Calculated properties

- HfV₂Nb₂N₅ (R3m): DFT-LDA (remark: doubtful: it includes the strain energy of another functional's geometry) energy of formation -1.51 eV per atom
- Na2SrGeS4 (I-42m): MS2 (remark: doubtful: it includes the strain energy of another functional's geometry) energy of formation -1.29 eV per atom
- GeSb₂Se₄, nanosheet, uniaxial strain εyy = +1%, y in-plane and ⊥ shortest lattice vector: HSEsol calculated band gap 0.23 eV
- Ta₂AsP (P6̄m2), +1% uniaxial strain parallel to [112̄0]: GGA-PBEsol density of states within about 0.2 eV of the Fermi level 0.162 states/eV per atom, energy relative to the unstrained cell 1.071 meV/atom, uniaxial stress, positive in tension 2.085 GPa
- Mn₆IrNiN₂ (P4/mmm): r2SCAN meta-GGA energy of formation 0.12 eV per atom
- cassiterite (SnO₂), (110) biaxial strain, ε = -2%: HSEsol calculated smallest direct gap 3.193 eV [experiment: unstrained SnO2 (tetragonal, P42/mnm): band gap = 3.6 eV]
- AgCuGa (R3m): GGA-PBE mean Fermi velocity 10.32 10⁵ m/s
- ZnSiSb₂ (P3m1), +1.2% uniaxial strain parallel to [0001]: GGA-PBE volume 28.8 Å³ per atom
- MgCu₄O₅ (I4̄m2): PET-OMat-S (machine-learned potential) bulk modulus 130 GPa
- B2 CoFe: PET-OMat-S (machine-learned potential) volume 11.5 Å³ per atom [experiment: volume = 11.66 Å³/atom (diffraction)]
- stishovite (SiO2) (P42/mnm): DFT-LDA (remark: doubtful: it includes the strain energy of another functional's geometry) energy relative to the P1 structure -72.15 meV/atom
- ZrSnS2Se2, sheet: SCAN calculated band gap 0.00 eV
- TaGa₃ (I4/mmm), (001) biaxial strain, ε = +1%: MS2 density of states within about 0.2 eV of the Fermi level 0.200 states/eV per atom
- Cr₂CN (P6̄m2): rSCAN density of states within about 0.2 eV of the Fermi level 0.440 states/eV per atom
- Hg6S2Se3Te (P3m1): r2SCAN meta-GGA lattice constant a 4.355 Å, lattice constant c 21.42 Å, density 7.705 g/cm³, mean distance to the nearest neighbour 2.637 Å, shortest distance from Te to its first shell of neighbours 2.784 Å, longest distance from Te to its first shell of neighbours 2.840 Å
- full-Heusler AlTaFe2 (Fm-3m): r2SCAN meta-GGA bulk modulus 240 GPa
- WP2 (C2/m), +1.6% uniaxial strain along [010]: PET-OMat-S (machine-learned potential) volume 15.1 Å³ per atom [experiment: unstrained WP2 (C2/m): volume = 14.60 Å³/atom (diffraction)]
- SrPbHf₂O₆ (Pmm2): GW (G₀W₀@PBEsol) calculated band gap 4.17 eV
- NaF (P63/mmc): r2SCAN+rVV10 volume 14.4 Å³ per atom [experiment: NaF (Fm-3m): volume = 12.49 Å³/atom (341 K, diffraction)]
- VSn2Se6 (P-3m1): rev-vdW-DF2 lattice constant a 3.755 Å, lattice constant c 17.79 Å, density 5.827 g/cm³, mean distance to the nearest neighbour 2.668 Å
- Li₂NbBiO₆ (R3), (0001) biaxial strain, ε = +4.5%: optB88-vdW (remark: doubtful) hole mass (harmonic mean over directions) 3.050 m_e
- InAlSe₃ (Cm): SCAN volume 24.4 Å³ per atom
- delta-NiIn: r2SCAN meta-GGA energy of formation -0.11 eV per atom [experiment: NiIn (P6/mmm): formation enthalpy = -47.3 kJ/mol (at 298 K)]
- GeInSbSe₄ (I4̄m2): GGA-PBEsol volume 24.7 Å³ per atom
- Zn₂SSe (Cm): GGA-PBEsol shortest distance from Zn to its first shell of neighbours 2.319 Å, longest distance from Zn to its first shell of neighbours 2.441 Å
- ScGa₂AlO₆ (Cm), 10 GPa: GGA-PBE mean electron mass 0.35 electron masses
- Al₄P₂AsSb (Cm), -1.5% uniaxial strain parallel to [010]: PBE0@PBE calculated band gap 1.90 eV
- SnTiTe₄ (P3̄m1), 3 GPa: DFT-LDA volume 25.6 Å³ per atom
- GeSiC (Imm2), (001) plane strained biaxially by +2%, remaining dimensions unchanged: GFN1-xTB (tight binding) energy relative to the unstrained cell 10.26 meV/atom, mean in-plane stress, positive in tension 5.183 GPa
- SnGeSiN₄ (Cm): r2SCAN meta-GGA hole mass (harmonic mean over directions) 0.663 m_e
- AlBiFe₂O₆ (R3): GGA-PBEsol mean electron mass 1.65 electron masses
- beta-quartz GeO₂: PBE+D3(BJ) calculated band gap 3.13 eV [experiment: GeO2 (rutile, P42/mnm): band gap = 4.68 eV (10 K, optical absorption)]